Simulation summary

GGA-PBEsol gives RhNiAl₂ intermetallic (P4/mmm) a bulk resistivity at room temperature of 10 μΩ cm. TM gives ZnTe (zinc telluride) (P6₃/mmc) a volume of 23 A^3/atom. Measurements on ZnTe (F-43m) find a volume of 28.22 Å³/atom (diffraction). r²SCAN gives SiGe (Pnnm) a formation enthalpy of 0.0 eV atom⁻¹. optB88-vdW gives TaN (tantalum nitride) (P6₃/mmc) a density of electronic states g(E) within roughly 0.4 eV on either side of the Fermi level of 0.182 states/eV per atom. r²SCAN gives KLiO (I4/mmm) an electron effective mass m* of 0.52 mₑ. GGA-PBEsol gives Zr₂WMo intermetallic (P4mm) a volume of 18 A^3/atom. r²SCAN gives Sr₂PtAuN (strontium platinum gold nitride) (P4/mmm) a ρ of 8.668 g/cm^3, an average nearest-neighbour interatomic distance of 2.507 Å, a lattice parameter a of 5.381 Å, a length of lattice vector c of 3.846 Å and an average of the 2 shortest interatomic distances from the Pt site of 1.923 Å. optB88-vdW predicts that CsCl-type ScPt has a compression modulus of 143 GPa. GGA-PBEsol predicts that Sc3Pd2Zn3 (P-62m) has a formation enthalpy of -0.6 eV atom⁻¹. r²SCAN gives Hg₂Mn₂S₃Te (Pm) (using the Pb₂Mn₂S₃Te cell parameters) an average nearest-neighbour interatomic distance of 2.492 Å and an average of the 3 shortest interatomic distances from the Hg site of 2.604 Å. HSE06+D3(BJ) predicts that In₂Te₅(I) has a volume of 32 A^3/atom. Experiment gives In2Te5 (C2/c) a volume of 35.19 Å³/atom (diffraction). B1WC gives RaAlInBr6 (R3) a computed bandgap energy of 4.2 eV. r²SCAN+rVV10 predicts that Ti₃MoCuNi intermetallic (I4/mmm) has a density of electronic states g(E) within roughly 0.4 eV on either side of the Fermi level of 1.038 states/eV per atom. GGA-PBEsol predicts that InAlGa₂P₄ (indium aluminum gallium phosphide) (Pmm2) has an ε_s of 13. r²SCAN gives MgHg2ZnS4 (P3m1) a lattice parameter a of 4.041 Å, a length of lattice vector c of 13.30 Å, a ρ of 5.465 g/cm^3 and an average nearest-neighbour interatomic distance of 2.452 Å. r²SCAN gives MoRuIrO6 (P3m1) (-0.5% biaxial strain in the (0001) plane) a strain perpendicular to the (0001) plane of 0.397 %.